First-principles data

Within DFT-r2SCAN, Mn2Be3Ga in R-3m is found to have a largest atomic moment of 3.33 μB, a magnetisation of 0.00 T, a size of the spin polarisation at Fermi level of 0.0 % and a lead of parallel spins over the best other order of -91 meV per magnetic atom. Within HSEsol, ordered ZnSe0.5S0.5 in #122 is found to have a calculated least direct gap of 2.77 eV, a density of 4.84 g/cm³ and an energy above competing phases of 6 meV/atom. Within DFT-HSE06, CaYSnN3 in #156 is found to have a calculated band gap of 2.69 eV. As measured, V2O5 (Pmmn) has a volume of 12.65 Å³/atom (diffraction). vanadium(V) oxide in #5 was studied in DFT-r2SCAN, where its volume equals 19.0 Å³ per atom. SrCa2H4Te in #123 (gap: HSE06, wavelength: 589, thickness: 500) was studied in an independent-particle absorption spectrum (r²SCAN, shifted to HSE06's gap), where its calculated height of the onset of absorption above the band gap equals 1.60 eV, its spread of the onset of absorption between polarisations equals 0.51 eV, its absorption coefficient at 589 nm equals 0.00 per μm, its limiting solar efficiency of a film 500 nm thick equals 3.3 %, its refractive index at 589 nm equals 2.36 and its birefringence at 589 nm equals 0.003. SrCoO2 in #122 was studied in r²SCAN+U, where its largest atomic moment equals 2.47 μB, its magnetisation equals 0.00 T and its lead of parallel spins over the best other order equals -12 meV per magnetic atom. When Li3NiCoMnO6 (R-3m) is measured, the density is 4.7 g/cm³. Li3NiCoMnO6 in C2 was studied in r²SCAN+U, where its density equals 4.78 g/cm³ and its energy above competing phases equals 12 meV/atom. TlInSnS4 in #10 was studied in r²SCAN+rVV10, where its density equals 5.07 g/cm³, its energy above competing phases equals 3 meV/atom and its cohesive energy equals 3.60 eV/atom.